First-principles data

At the DFT-PBE level, SiSn in No. 156 (-1% equibiaxial strain in (0001)) (remark: doubtful: the gap is so narrow that the bands may be inverted) shows an electron effective mass m* of 0.16 m_0.
According to rSCAN, MoAlN2 in No. 164 (lattice parameters set to CrMoN2 values) has a near-Fermi-level density of states (DOS, window half-width ≈ 0.2 eV) of 0.260 states/eV per atom and a Fermi-surface average of v_F of 6.593 10⁵ m/s.
At the MEAM (force field) level, rock-salt TiN in Fm-3m (-1% biaxial strain in the (001) plane) shows an E(ε) − E(0) of 4.319 meV per atom and a mean in-plane stress σ_∥ (positive = tensile) of -7.443 GPa.
At the DFT-PBE level, NbRuSr2O6 in No. 123 (-4.5% equibiaxial strain in (001)) (remark: doubtful) shows a magnetization M of 0.06 Bohr magnetons per atom.
According to PBE+D3(BJ), HgZnI4 in No. 115 (-0.8% axial strain in the [100] direction) has a c of 12.59 Å, a volumetric mass density of 5.692 g/cc, an average nearest-neighbor distance ⟨d_NN⟩ of 2.733 Å, a shortest I–neighbor distance in the first coordination shell of 2.642 Å, a maximum first-shell bond length around iodine of 2.822 Å and an avg. transverse strain ε_T of 0.227 %.
At the rev-vdW-DF2 level, SbMnO3 in No. 107 shows a lattice constant a of 5.160 Å, a c of 9.257 Å, a volumetric mass density of 6.057 g/cc and an average nearest-neighbor distance ⟨d_NN⟩ of 1.985 Å.
According to DFT-PBE, a 2D sheet of Ga4Te2SeS (uniaxially strained by +2% along a shortest lattice vector) (remark: doubtful) has an ionization potential (IP) of 5.57 eV.
Experimentally, Te (P3121) has a shear modulus of 15.7 GPa (A8), a Young's modulus of 42 GPa (hexagonal), a C11 of 33 GPa, a C12 of 9 GPa (single crystal, 293 K, ultrasonic) and a C13 of 25 GPa (trigonal, adiabatic). At the DFT (r2SCAN) level, trigonal Te in No. 152 shows a shear modulus (VRH average) of 11.36 GPa, a Young's modulus (Voigt–Reuss–Hill average) of 27.64 GPa, a stiffness matrix element C11 of 20.53 GPa, a stiffness matrix element C12 of 5.24 GPa and a stiffness matrix element C13 of 17.00 GPa.
According to MEAM (force field), L12-ordered PtFe3 (at 3 GPa) has a lowest Γ-point phonon frequency excluding acoustic modes (imaginary reported as negative) of 148.8 cm⁻¹.
According to DFT-PBE, SnSrS3 in No. 38 (at 4.5 GPa) has a lattice constant a of 5.180 Å, a b-axis length of 7.403 Å, a c of 6.182 Å, a volumetric mass density of 4.238 g/cc, an average nearest-neighbor distance ⟨d_NN⟩ of 2.622 Å and a shortest Sn–neighbor distance in the first coordination shell of 2.498 Å.
According to DFT (r2SCAN), Hg2SnS3 in P-3m1 has a near-Fermi-level density of states (DOS, window half-width ≈ 0.2 eV) of 0.213 states/eV per atom.
According to SevenNet-0 (machine-learned potential), AlGaO3 in No. 148 has an average volume per atom of 9.4 Å³/atom.
According to DFT (r2SCAN), HfSiC2 in P63mc has a volumetric mass density of 7.323 g/cc, an average nearest-neighbor distance ⟨d_NN⟩ of 1.966 Å, a lattice constant a of 3.297 Å and a ⟨d_NN⟩ (Hf site, 4-fold coordination) of 2.125 Å.
At the rev-vdW-DF2 level, CdI2-type SnSe2 shows a lowest Γ-point phonon frequency excluding acoustic modes (imaginary reported as negative) of 119.5 cm⁻¹.
According to DFT-PBEsol, tetragonal TiPbO3 (uniaxial ε_[110] = +1.6%, ε_⊥ = 0) has a hole effective mass m_h* harmonically averaged over directions of 0.489 m_0, an E(ε) − E(0) of 2.418 meV per atom and a uniaxial stress (+ tensile, − compressive) of 4.220 GPa.
At the PET-MAD-S 1.6 (machine-learned potential) level, SnTiSr2O6 in No. 123 shows an average volume per atom of 12.7 Å³/atom.
According to DFT-PBE, Co8Ta3Ti in No. 156 (+1.5% axial strain in the [0001] direction) has a near-Fermi-level density of states (DOS, window half-width ≈ 0.4 eV) of 1.376 states/eV per atom.
At the DFT-PBE level, PbRbI2Br in No. 123 (at 4 GPa) (remark: doubtful: the gap is so narrow that the bands may be inverted) shows an electron effective mass m* of 0.05 m_0.
According to PET-OMat-S (machine-learned potential), Fe2PtNi in I4/mmm has a shear modulus (VRH average) of 130.9 GPa, a Young's modulus (Voigt–Reuss–Hill average) of 255.6 GPa, a stiffness matrix element C11 of 187.1 GPa, a stiffness matrix element C12 of 61.68 GPa, a stiffness matrix element C13 of 18.66 GPa and a stiffness matrix element C33 of 167.2 GPa.
According to PET-OMat-S (machine-learned potential), RbGeBr3 in No. 221 (at 2 GPa) (remark: without LO-TO splitting) has a highest phonon wavenumber at q = 0 (without LO–TO splitting) of 73 cm⁻¹.
At the DFT-PBE level, NbTa2CN2 in No. 6 shows an average volume per atom of 11.8 Å³/atom.
At the DFT (r2SCAN) level, ScYN2 in No. 123 shows a bulk modulus B of 186 GPa.
When Sb2Se3 (Pnma) is measured, the volume is 27.09 Å³/atom (diffraction). At the PBE+D3(BJ) level, Sb2Se3 in No. 62 shows an average volume per atom of 26.3 Å³/atom.
At the DFT-PBE level, GeSi3O8 in No. 10 shows a volumetric mass density of 4.663 g/cc, an average nearest-neighbor distance ⟨d_NN⟩ of 1.802 Å, a lattice constant a of 4.293 Å, a b-axis length of 2.744 Å, a c of 8.612 Å and an angle between the a and c axes of the conventional cell of 90.28 deg.